huanzalaite (MgWO4) was studied in r2SCAN+U, where its K0 equals 150 GPa. In experiments on it, the bulk modulus is 160 GPa (wolframite, powder, high-pressure x-ray diffraction). CdSb4O9 [No. 13] was studied in DFT (r2SCAN), where its K0 equals 89 GPa. Sr2Pd4As3 [No. 119] was studied in DFT (r2SCAN), where its K0 equals 92 GPa. Within r2SCAN+rVV10, Y4Te7 [No. 111] is found to have a K0 of 61 GPa.